| formula | space group | functional | remark | result | observed |
|---|---|---|---|---|---|
| CuFeSe2 (copper iron selenide) | P-42m, tetragonal | PBE+D3 | D3 may have made this false; in its own antiferromagnetic order | magnetic moment 0.0 μB per atom | - |
| rock-salt hafnium carbide | Fm-3m, cubic | optB86b-vdW | - | cell parameter a 4.634 angstrom | a = 4.64 Å |
| rhombohedral lithium niobate | R3c, rhombohedral | BEEF-vdW | - | theoretical smallest direct band-gap energy E_g,dir 3.72 eV | smallest direct gap 3.8 eV (single crystal, optical absorption) |
| CsMnBr3 (cesium manganese bromide) | P6_3/mmc, hexagonal | RPBE | - | Mn spin magnetic moment m_s 4.45 μB | ordered moment 3.3 μB (for Mn, neutron diffraction) |